Computed values

We ran QSGW on hexagonal BN (remark: doubtful: the step to a band edge, which was taken from another method's bands, may not hold here) and found that its computed smallest direct gap is 7.355 eV. In the lab, BN (hexagonal (h-BN), P63/mmc) shows a smallest direct gap of 6.4 eV (film, 300 K, photocurrent spectroscopy).
We ran r2SCANh on GaAl4N5 (Imm2) (uniaxial strain ε = +0.5% along [100]) and found that its computed smallest direct gap is 4.484 eV.
When LiY2RuO6 (P21/c) is calculated with DFT-PBEsol (remark: not the ground state), the magnetization M is 0.30 Bohr magnetons per atom.
We ran DFT-PBEsol on SrLaAg2P2 (P-3m1) (remark: without LO-TO splitting) and found that its highest phonon wavenumber at q = 0 (without LO–TO splitting) is 276 cm⁻¹.
We ran mTASK on MgZn3O4 (P-43m) (uniaxial strain ε = -3% along [001]) and found that its computed smallest direct gap is 2.799 eV. In experiments on Mg0.25Zn0.75O (alloy, wurtzite, P63mc), the band gap is 3.8 eV (film, 300 K, optical absorption).
When NbAsS (Immm) is calculated with optB88-vdW, the density of states within about 0.2 eV of the Fermi energy is 0.796 states/eV per atom.
We ran DFT-PBEsol on Mn2FeOsSi8 (I4/mmm) (remark: doubtful: the cell and its end members may not have kept one structure) and found that its energy relative to the composition-weighted average of MnFeSi4 and MnOsSi4 in their P4/mmm forms is 9.730 meV atom⁻¹.
When K2Na2GeO4 (C2/m) is calculated with evGW0@r2SCAN, the computed E_g is 2.35 eV.
When Nb2CuCS2 (P3m1) (-0.5% equibiaxial strain in (11-20)) is calculated with DFT-r2SCAN, the cell volume per atom is 14.6 Å³/atom.
When GdYO2F2 (C2/m) is calculated with SevenNet-0 (machine-learned potential), the bulk modulus is 119 GPa.
We ran DFT-r2SCAN on Zn5SeTe4 (R3m) and found that its cell parameter a is 4.266 Å, its unit cell dimension c is 52.13 Å, its crystallographic density D_x is 5.555 g cm⁻³ and its mean distance to the closest neighbouring atom is 2.586 Å.
When V2MoMn (F-43m) is calculated with MACE-MPA-0 (machine-learned potential), the enthalpy of formation is -0.12 eV/atom.
When Sr2AgCuS4 (C2/m) is calculated with DFT-r2SCAN (remark: without LO-TO splitting), the highest phonon wavenumber at q = 0 (without LO–TO splitting) is 308 cm⁻¹.
When L10 AuCu (P4/mmm) (-2% uniaxial strain along [100]) is calculated with r2SCAN+SOC (remark: doubtful), the elastic strain energy is 4.339 meV atom⁻¹.
When PdPt2Te3Se3 (R3) is calculated with HSE12, the computed E_g is 0.00 eV.
We ran DFT-HSE06 on Al3GaN2PAs (Cm) and found that its cell volume per atom is 15.4 Å³/atom.
We ran vdW-DF-cx on LuWF6 (Fm-3m) and found that its density of states within about 0.2 eV of the Fermi energy is 1.657 states/eV per atom.
When NaClF (I4/mmm) is calculated with DFT-PBEsol, the enthalpy of formation is -1.78 eV/atom.
We ran PET-MAD-S 1.6 (machine-learned potential) on Tl2CdF4 (I4/mmm) and found that its cell volume per atom is 19.0 Å³/atom.
When F (R-3m) (at 1.5 GPa) is calculated with HSE06+D3, the computed E_g is 5.82 eV.
When Cs4RbAgO2Te (P4/mmm) is calculated with DFT-HSE06 (remark: doubtful: it includes the strain energy of another functional's geometry), the energy relative to the composition-weighted average of Cs5AgO2Te and Rb5AgO2Te in their P4/mmm forms is 6.605 meV atom⁻¹.
When Mg3Te2S (Cc) (-0.75% equibiaxial strain in (001)) is calculated with DFT (LDA), the cell volume per atom is 28.2 Å³/atom.
When alpha-Bi2O3 (P21/c) is calculated with DFT-HSE06, the computed E_g is 3.37 eV. As measured, Bi2O3 (P21/c) has a band gap of 2.8 eV (approximate).
We ran DFT-PBEsol on Au3NbSe4 (P-43m) and found that its effective mass of electrons is 0.19 m0.
We ran rev-vdW-DF2 on Hf2MoCu (P4/mmm) (constrained to the Hf2MoPt lattice) and found that its density of states within about 0.2 eV of the Fermi energy is 0.894 states/eV per atom and its Fermi-surface average of v_F is 3.906 10⁵ m/s.
We ran PET-MAD-S 1.6 (machine-learned potential) on CuHg2AlTe4 (I-4) and found that its arithmetic mean of the Voigt and Reuss shear moduli is 17.74 GPa, its modulus of elasticity (Hill average) is 47.16 GPa, its elastic constant C11 is 60.34 GPa, its elastic constant C12 is 39.52 GPa, its elastic constant C13 is 38.99 GPa and its elastic constant C33 is 58.39 GPa.
When Mg3ZnS2Te2 (C2) is calculated with DFT-PBEsol, the computed E_g is 2.12 eV.
We ran rVV10 on Ge2STe (R3m) (at 4 GPa) (remark: without LO-TO splitting) and found that its highest phonon wavenumber at q = 0 (without LO–TO splitting) is 215 cm⁻¹.
We ran DFT-r2SCAN on InBiTa2O8 (P-1) (+0.8% equibiaxial strain in (001)) and found that its computed smallest direct gap is 3.612 eV.
We ran rVV10 on HfMo3S6Te2 (P3m1) and found that its bulk modulus is 50 GPa.
When ZrIr2Ga (I4/mmm) is calculated with MACE-MPA-0 (machine-learned potential), the bulk modulus is 220 GPa.
We ran DFT-r2SCAN on Be2Zn2TeSe3 (Pm) (-2% equibiaxial strain in (100)) and found that its longest Se bond length in the first coordination shell is 2.473 Å and its (100) out-of-plane strain is 0.920 %.